- ordered In0.5Al0.5As0.5Sb0.5 (Pm), uniaxial strain ∥ [100]: +2.25%: DFT (r2SCAN) length of lattice vector a 7.679 angstrom, unit cell dimension b 4.298 angstrom, unit-cell edge length c 7.536 angstrom, mass density 4.826 g/cc, average nearest-neighbor distance 2.587 angstrom, shortest As–X distance (X in the first shell) 2.476 angstrom
- Hg2ZnTe3 (Imm2), uniaxial strain ∥ [010]: +1%: DFT-PBE length of lattice vector a 4.590 angstrom, unit cell dimension b 13.90 angstrom, unit-cell edge length c 6.465 angstrom, mass density 6.840 g/cc, average nearest-neighbor distance 2.752 angstrom, shortest Te–X distance (X in the first shell) 2.683 angstrom
- clinopyroxene MgGeO3 (C2/c): DFT-PBEsol length of lattice vector a 9.620 angstrom, unit cell dimension b 8.949 angstrom, unit-cell edge length c 5.179 angstrom, mass density 4.396 g/cc, average nearest-neighbor distance 1.806 angstrom, conventional unit cell angle β 100.8 ° [lab value: a = 9.59, b = 8.923, c = 5.155 Å (high clinopyroxene, 40 K, X-ray powder diffraction, on the paper's own axes); MgGeO3 (ilmenite, R-3): density = 4.97 g/cm³]
- GeSc2Se2Te2 (R3m), +2% biaxial strain in the (0001) plane: rVV10 length of lattice vector a 4.071 angstrom, unit-cell edge length c 40.81 angstrom, mass density 4.896 g/cc, average nearest-neighbor distance 2.795 angstrom, shortest Ge–X distance (X in the first shell) 2.799 angstrom, d_max from Ge to its first coordination shell 2.799 angstrom
- Ti2TaVS8 (Cmm2), +1% equibiaxial strain in (100): DFT-PBEsol length of lattice vector a 8.185 angstrom, unit cell dimension b 8.352 angstrom, unit-cell edge length c 6.666 angstrom, mass density 4.257 g/cc, average nearest-neighbor distance 2.341 angstrom, shortest V–X distance (X in the first shell) 2.289 angstrom
- CaFeOS (Cmc21), -1.5% biaxial strain in the (001) plane: DFT-PBE length of lattice vector a 3.689 angstrom, unit cell dimension b 6.418 angstrom, unit-cell edge length c 11.28 angstrom, mass density 3.582 g/cc, average nearest-neighbor distance 2.074 angstrom, shortest O–X distance (X in the first shell) 1.883 angstrom
- cubic antiperovskite Ba3NAs: DFT (r2SCAN) length of lattice vector a 5.413 angstrom, mass density 5.245 g/cc, average nearest-neighbor distance 2.931 angstrom, shortest As–X distance (X in the first shell) 3.827 angstrom, d_max from As to its first coordination shell 3.827 angstrom
- Ta2NbWO8 (C2/m), C2/m-ordered: DFT-PBE length of lattice vector a 9.985 angstrom, unit cell dimension b 5.704 angstrom, unit-cell edge length c 4.988 angstrom, mass density 8.963 g/cc, average nearest-neighbor distance 2.019 angstrom
- Sr2CdWS6 (I4/m): DFT-PBEsol length of lattice vector a 6.590 angstrom, unit-cell edge length c 10.27 angstrom, mass density 4.942 g/cc, average nearest-neighbor distance 2.516 angstrom
- YSc2In2N5 (Imm2), +1% equibiaxial strain in (001): DFT (r2SCAN) length of lattice vector a 3.318 angstrom, unit cell dimension b 4.727 angstrom, unit-cell edge length c 16.26 angstrom, mass density 6.231 g/cc, average nearest-neighbor distance 2.293 angstrom, shortest Sc–X distance (X in the first shell) 2.269 angstrom
- CsRbSnI6 (F-43m), +1.5% equibiaxial strain in (111): DFT-PBEsol length of lattice vector a 11.59 angstrom, mass density 4.692 g/cc, average nearest-neighbor distance 3.134 angstrom, shortest Sn–X distance (X in the first shell) 2.872 angstrom, d_max from Sn to its first coordination shell 2.872 angstrom, lattice strain Δd/d0 of the (111) planes -0.874 %
- Ru2CoNiSi8 (C2/m), +2% equibiaxial strain in (001): DFT-PBE length of lattice vector a 14.35 angstrom, unit cell dimension b 3.922 angstrom, unit-cell edge length c 6.249 angstrom, mass density 5.250 g/cc, average nearest-neighbor distance 2.349 angstrom, shortest Si–X distance (X in the first shell) 2.228 angstrom
- GeO2 (C2221), -2% biaxial strain in the (001) plane: DFT-PBEsol length of lattice vector a 4.933 angstrom, unit cell dimension b 8.845 angstrom, unit-cell edge length c 8.697 angstrom, mass density 3.662 g/cc, average nearest-neighbor distance 1.738 angstrom, shortest O–X distance (X in the first shell) 1.725 angstrom [lab value: unstrained GeO2 (amorphous, vitreous): density = 3.637 g/cm³ (298 K)]
- ordered In0.5Sc0.25Al0.25N (Cm): DFT (r2SCAN) length of lattice vector a 12.46 angstrom, unit cell dimension b 3.412 angstrom, unit-cell edge length c 5.923 angstrom, mass density 5.330 g/cc, average nearest-neighbor distance 2.010 angstrom, conventional unit cell angle β 117.8 °
- 1T-iridium ditelluride: PBE+D3(BJ) length of lattice vector a 3.939 angstrom, unit-cell edge length c 5.290 angstrom, mass density 10.46 g/cc, average nearest-neighbor distance 2.657 angstrom, shortest Te–X distance (X in the first shell) 2.657 angstrom, d_max from Te to its first coordination shell 2.657 angstrom [lab value: a = 3.928, c = 5.405 Å (powder), density = 10.3 g/cm³ (X-ray density)]
- ZrSnSi2O8 (Immm), -1.5% biaxial strain in the (001) plane: DFT-PBEsol length of lattice vector a 5.799 angstrom, unit cell dimension b 6.265 angstrom, unit-cell edge length c 6.514 angstrom, mass density 5.531 g/cc, average nearest-neighbor distance 1.821 angstrom, shortest Zr–X distance (X in the first shell) 2.017 angstrom
- AlBNP (P-6m2), -0.8% equibiaxial strain in (0001): PBE+D3(BJ) length of lattice vector a 3.135 angstrom, unit-cell edge length c 6.490 angstrom, mass density 2.487 g/cc, average nearest-neighbor distance 1.810 angstrom, shortest P–X distance (X in the first shell) 1.810 angstrom, d_max from P to its first coordination shell 1.810 angstrom
- AuGaO3 (C2/c): DFT-PBE length of lattice vector a 4.102 angstrom, unit cell dimension b 10.59 angstrom, unit-cell edge length c 6.085 angstrom, mass density 8.207 g/cc, average nearest-neighbor distance 1.990 angstrom, conventional unit cell angle β 105.5 °
- TlGaSeTe (P-6m2), -3% biaxial strain in the (0001) plane: PBE+D3(BJ) length of lattice vector a 4.002 angstrom, unit-cell edge length c 16.77 angstrom, mass density 6.865 g/cc, average nearest-neighbor distance 2.627 angstrom, shortest Tl–X distance (X in the first shell) 2.703 angstrom, d_max from Tl to its first coordination shell 2.841 angstrom
- BaPbSn2O6 (Amm2), +1.6% equibiaxial strain in (001): DFT-PBE length of lattice vector a 8.446 angstrom, unit cell dimension b 5.973 angstrom, unit-cell edge length c 5.860 angstrom, mass density 7.616 g/cc, average nearest-neighbor distance 2.197 angstrom, shortest Pb–X distance (X in the first shell) 2.407 angstrom
- YRe2SiC (Cmcm), -2% equibiaxial strain in (001): DFT-PBE length of lattice vector a 3.873 angstrom, unit cell dimension b 10.71 angstrom, unit-cell edge length c 7.419 angstrom, mass density 10.82 g/cc, average nearest-neighbor distance 2.200 angstrom, shortest Si–X distance (X in the first shell) 2.483 angstrom
- ordered W0.5Mo0.5Te2, 2D sheet: DFT-PBEsol length of lattice vector a 3.410 angstrom, unit cell dimension b 6.258 angstrom, average nearest-neighbor distance 2.720 angstrom, thickness between the outermost atoms 4.133 angstrom, shortest W–X distance (X in the first shell) 2.683 angstrom, d_max from W to its first coordination shell 2.832 angstrom
- V3RuCo2Si3 (Imm2), -1.2% biaxial strain in the (001) plane: DFT-PBEsol length of lattice vector a 3.818 angstrom, unit cell dimension b 11.77 angstrom, unit-cell edge length c 5.483 angstrom, mass density 6.144 g/cc, average nearest-neighbor distance 2.324 angstrom, shortest Ru–X distance (X in the first shell) 2.313 angstrom
- ordered In0.25Al0.75N (P3m1), at p = 4 GPa: DFT-PBEsol length of lattice vector a 3.184 angstrom, unit-cell edge length c 10.39 angstrom, mass density 4.585 g/cc, average nearest-neighbor distance 1.901 angstrom, shortest N–X distance (X in the first shell) 1.861 angstrom, d_max from N to its first coordination shell 2.166 angstrom
- NbWN2Cl2 (Cm), +1.2% equibiaxial strain in (100): PBE+D3(BJ) length of lattice vector a 11.17 angstrom, unit cell dimension b 3.113 angstrom, unit-cell edge length c 5.398 angstrom, mass density 6.727 g/cc, average nearest-neighbor distance 2.190 angstrom, shortest W–X distance (X in the first shell) 1.978 angstrom
- MnZnOS (P3m1), uniaxial strain ∥ [0001]: -2.25%: DFT-PBE length of lattice vector a 3.672 angstrom, unit-cell edge length c 5.687 angstrom, mass density 4.211 g/cc, average nearest-neighbor distance 2.108 angstrom, shortest Mn–X distance (X in the first shell) 2.156 angstrom, d_max from Mn to its first coordination shell 2.156 angstrom
- ZrAl (P4/mmm), uniaxial strain ∥ [001]: -0.8%: DFT (r2SCAN) length of lattice vector a 3.045 angstrom, unit-cell edge length c 4.131 angstrom, mass density 5.123 g/cc, average nearest-neighbor distance 2.984 angstrom, shortest Zr–X distance (X in the first shell) 2.984 angstrom, d_max from Zr to its first coordination shell 3.045 angstrom [lab value: unstrained ZrAl (Cmcm): density = 5.02 g/cm³ (X-ray density, Guinier X-ray diffraction)]
- delta′-niobium nitride, uniaxial strain ∥ [0001]: +1%: DFT-PBE length of lattice vector a 2.976 angstrom, unit-cell edge length c 5.620 angstrom, mass density 8.237 g/cc, average nearest-neighbor distance 2.220 angstrom, shortest N–X distance (X in the first shell) 2.220 angstrom, d_max from N to its first coordination shell 2.220 angstrom [lab value: unstrained NbN (hexagonal): density = 8.43 g/cm³; unstrained NbN (δ', P63/mmc): a = 2.97, c = 5.55 Å]
- GaAlO3 (Cm), uniaxial strain ∥ [010]: +2%: DFT-PBE length of lattice vector a 12.10 angstrom, unit cell dimension b 3.072 angstrom, unit-cell edge length c 5.777 angstrom, mass density 4.611 g/cc, average nearest-neighbor distance 1.845 angstrom, shortest O–X distance (X in the first shell) 1.790 angstrom
- ordered Sn0.5Ge0.5Sb2Se4 (Cm), +3% equibiaxial strain in (010): DFT-PBEsol length of lattice vector a 13.14 angstrom, unit cell dimension b 5.649 angstrom, unit-cell edge length c 11.81 angstrom, mass density 5.475 g/cc, average nearest-neighbor distance 2.656 angstrom, shortest Sb–X distance (X in the first shell) 2.603 angstrom
- LuAP (R-3c): DFT-PBE length of lattice vector a 5.254 angstrom, unit-cell edge length c 12.61 angstrom, mass density 8.264 g/cc, average nearest-neighbor distance 1.955 angstrom, shortest distance between aluminum and a neighbouring atom 1.901 angstrom [lab value: LuAlO3 (Pnma): density = 8.4 g/cm³ (298 K, Ce-activated)]
- MnP-type palladium monosilicide, +1.5% equibiaxial strain in (001): DFT-PBE length of lattice vector a 5.700 angstrom, unit cell dimension b 3.525 angstrom, unit-cell edge length c 6.083 angstrom, mass density 7.309 g/cc, average nearest-neighbor distance 2.464 angstrom, shortest Pd–X distance (X in the first shell) 2.464 angstrom [lab value: PdSi (Pnma): a = 5.65, b = 3.4, c = 6.15 Å (powder, X-ray diffraction, on the paper's own axes); unstrained PdSi (Pnma): density = 7.69 g/cm³]